Computed values

At the BLYP level, stannite CZGeS in I-42m (uniaxial [001] strain of +3%) shows an onset of strong absorption (10 per μm) of 1.761 eV, a reflectance at 589 nm of 27.50 %, a refractive index at 589 nm of 3.016, an extinction coefficient at 589 nm of 0.716, a refractive index at 193 nm of 2.636 and an extinction coefficient at 193 nm of 1.777. Experiment gives unstrained Cu2ZnGeS4 (I-4) a refractive index of 2.65 (at 886 nm, variable-angle spectroscopic ellipsometry).

At the DFT (PBEsol) level, BaSc2Te4O12 in P-1 (-3.6% uniaxial strain along [100], other dimensions held) shows an onset of strong absorption (10 per μm) of 3.644 eV, a reflectance at 589 nm of 15.27 %, a refractive index at 589 nm of 2.283, an extinction coefficient at 589 nm of 0.000, a refractive index at 193 nm of 2.023 and an extinction coefficient at 193 nm of 1.375.

According to r2SCAN meta-GGA, orthorhombic BeMg<sub>2</sub>SeTe<sub>2</sub> in Imm2 (+2.4% (010) biaxial strain) has an onset of strong absorption (10 per μm) of 3.948 eV, a reflectance at 589 nm of 18.77 %, a refractive index at 589 nm of 2.529, an extinction coefficient at 589 nm of 0.000, a refractive index at 193 nm of 1.937 and an extinction coefficient at 193 nm of 2.348.

At the HSE06+D3(BJ) level, tetragonal AuCuBi<sub>2</sub>O<sub>2</sub>S<sub>2</sub> in P-4m2 (constrained to the AgCuBi<sub>2</sub>O<sub>2</sub>S<sub>2</sub> lattice) shows an onset of strong absorption (10 per μm) of 2.163 eV, a reflectance at 589 nm of 34.67 %, a refractive index at 589 nm of 3.831, an extinction coefficient at 589 nm of 0.341, a refractive index at 193 nm of 2.540 and an extinction coefficient at 193 nm of 2.130.

According to r2SCAN meta-GGA, orthorhombic ordered Cd<sub>0.75</sub>Hg<sub>0.25</sub>S in Amm2 ((010)-plane biaxial strain: +1.5%, cell clamped out of plane) has an onset of strong absorption (10 per μm) of 2.490 eV, a reflectance at 589 nm of 20.07 %, a refractive index at 589 nm of 2.581, an extinction coefficient at 589 nm of 0.304, a refractive index at 193 nm of 2.143 and an extinction coefficient at 193 nm of 1.127.

At the M06-HF level, NaHSe in Ama2 shows an onset of strong absorption (10 per μm) of 8.392 eV, a reflectance at 589 nm of 4.843 %, a refractive index at 589 nm of 1.564, an extinction coefficient at 589 nm of 0.000, a refractive index at 193 nm of 1.712 and an extinction coefficient at 193 nm of 0.000.

At the DFT (PBEsol) level, rhombohedral ordered Cd<sub>0.25</sub>Zn<sub>0.75</sub>O in R-3m (+2% (0001) biaxial strain) shows an onset of strong absorption (10 per μm) of 2.437 eV, a reflectance at 589 nm of 21.09 %, a refractive index at 589 nm of 2.651, an extinction coefficient at 589 nm of 0.329, a refractive index at 193 nm of 2.287 and an extinction coefficient at 193 nm of 0.997.

At the r2SCAN meta-GGA level, pyrochlore Lu<sub>2</sub>Pt<sub>2</sub>O<sub>7</sub> (-2.4% (111) biaxial strain) shows an onset of strong absorption (10 per μm) of 3.199 eV, a reflectance at 589 nm of 22.59 %, a refractive index at 589 nm of 2.812, an extinction coefficient at 589 nm of 0.000, a refractive index at 193 nm of 1.963 and an extinction coefficient at 193 nm of 1.194.

According to HSE06 hybrid DFT, monoclinic Na<sub>3</sub>CrH<sub>6</sub> in C2/m (-1.5% (001) biaxial strain) has an onset of strong absorption (10 per μm) of 5.338 eV, a reflectance at 589 nm of 7.997 %, a refractive index at 589 nm of 1.789, an extinction coefficient at 589 nm of 0.000, a refractive index at 193 nm of 2.043 and an extinction coefficient at 193 nm of 1.241.

According to r2SCAN+D3(BJ), rhombohedral SiCl<sub>3</sub> in R-3 (at p = 1.5 GPa) has an onset of strong absorption (10 per μm) of 5.656 eV, a reflectance at 589 nm of 8.689 %, a refractive index at 589 nm of 1.836, an extinction coefficient at 589 nm of 0.000, a refractive index at 193 nm of 2.006 and an extinction coefficient at 193 nm of 0.448.

At the RS-DDH level, SrCuSeF in P4/nmm (-0.75% biaxial strain in the (001) plane) shows an onset of strong absorption (10 per μm) of 3.601 eV, a reflectance at 589 nm of 16.84 %, a refractive index at 589 nm of 2.392, an extinction coefficient at 589 nm of 0.000, a refractive index at 193 nm of 2.190 and an extinction coefficient at 193 nm of 1.227.

According to r2SCAN meta-GGA, tetragonal BaTi<sub>2</sub>SnO<sub>6</sub> in P4/mmm has an onset of strong absorption (10 per μm) of 2.958 eV, a reflectance at 589 nm of 23.81 %, a refractive index at 589 nm of 2.906, an extinction coefficient at 589 nm of 0.017, a refractive index at 193 nm of 1.896 and an extinction coefficient at 193 nm of 1.780.

According to PBEsol+D3, AlBiTe in Pnma has an onset of strong absorption (10 per μm) of 1.636 eV, a reflectance at 589 nm of 44.86 %, a refractive index at 589 nm of 4.676, an extinction coefficient at 589 nm of 1.305, a refractive index at 193 nm of 1.022 and an extinction coefficient at 193 nm of 2.051.

At the DFT (PBEsol) level, tetragonal ordered Sr<sub>0.5</sub>Ca<sub>0.5</sub>Se<sub>2</sub> in P4/nbm shows an onset of strong absorption (10 per μm) of 1.936 eV, a reflectance at 589 nm of 36.04 %, a refractive index at 589 nm of 3.654, a refractive index at 193 nm of 2.050 and an extinction coefficient at 193 nm of 2.135.

At the r2SCAN meta-GGA level, NaCl-type MgTe (uniaxial strain ∥ [001]: +1%, transverse dimensions constant) shows an onset of strong absorption (10 per μm) of 2.960 eV, a reflectance at 589 nm of 26.23 %, a refractive index at 589 nm of 3.100, an extinction coefficient at 589 nm of 0.000, a refractive index at 193 nm of 1.670 and an extinction coefficient at 193 nm of 2.760.

At the GW (G₀W₀@r2SCAN) level, cation-ordered rock-salt Li<sub>3</sub>NbO<sub>4</sub> shows an onset of strong absorption (10 per μm) of 6.703 eV, a reflectance at 589 nm of 10.09 %, a refractive index at 589 nm of 1.931, an extinction coefficient at 589 nm of 0.000, a refractive index at 193 nm of 2.572 and an extinction coefficient at 193 nm of 0.028.

At the PBE0-1/3 level, triclinic ordered Ir<sub>2</sub>Te<sub>1.25</sub>S<sub>1.75</sub> in P1 (+1.2% (001) biaxial strain) shows an onset of strong absorption (10 per μm) of 2.220 eV, a reflectance at 589 nm of 42.37 %, a refractive index at 589 nm of 4.716, an extinction coefficient at 589 nm of 0.251, a refractive index at 193 nm of 2.052 and an extinction coefficient at 193 nm of 2.349.

According to HSEsol, trigonal MgCd<sub>3</sub>SeTe<sub>3</sub> in P3m1 (-2.4% (0001) biaxial strain) has an onset of strong absorption (10 per μm) of 3.048 eV, a reflectance at 589 nm of 21.72 %, a refractive index at 589 nm of 2.740, an extinction coefficient at 589 nm of 0.114, a refractive index at 193 nm of 1.843 and an extinction coefficient at 193 nm of 2.143.

According to r2SCAN+D4, monoclinic SO<sub>3</sub> in P2<sub>1</sub>/c (+6.75% shear, axes [001] and [010]) has an onset of strong absorption (10 per μm) of 7.162 eV, a reflectance at 589 nm of 6.669 %, a refractive index at 589 nm of 1.696, an extinction coefficient at 589 nm of 0.000, a refractive index at 193 nm of 2.013 and an extinction coefficient at 193 nm of 0.001.

According to HSE06+D3(BJ), tetragonal SNF in P-42<sub>1</sub>c has an onset of strong absorption (10 per μm) of 5.617 eV, a reflectance at 589 nm of 8.511 %, a refractive index at 589 nm of 1.824, an extinction coefficient at 589 nm of 0.000, a refractive index at 193 nm of 2.158 and an extinction coefficient at 193 nm of 0.961.

According to HSE06 hybrid DFT, rhombohedral CaZnCdWO<sub>6</sub> in R3 (remark: doubtful: two programs disagree under PBEsol) has an onset of strong absorption (10 per μm) of 4.655 eV.

According to r2SCAN meta-GGA, MgP2O6 in C2/m has an onset of strong absorption (10 per μm) of 7.602 eV, a reflectance at 589 nm of 6.039 %, a refractive index at 589 nm of 1.652, an extinction coefficient at 589 nm of 0.000, a refractive index at 193 nm of 1.873 and an extinction coefficient at 193 nm of 0.046. When MgP2O6 (amorphous) is measured, the refractive index is 1.4974 (at 546.06 nm, melt-quenched glass).

According to rMGGAC, V2WO8 in P1 has an onset of strong absorption (10 per μm) of 3.394 eV, a reflectance at 589 nm of 19.85 %, a refractive index at 589 nm of 2.607, an extinction coefficient at 589 nm of 0.003, a refractive index at 193 nm of 1.698 and an extinction coefficient at 193 nm of 1.512.

At the evGW0@r2SCAN level, In3Ga4AlN8 in Pm shows an onset of strong absorption (10 per μm) of 3.282 eV, a reflectance at 589 nm of 19.59 %, a refractive index at 589 nm of 2.579, an extinction coefficient at 589 nm of 0.140, a refractive index at 193 nm of 2.538 and an extinction coefficient at 193 nm of 1.044.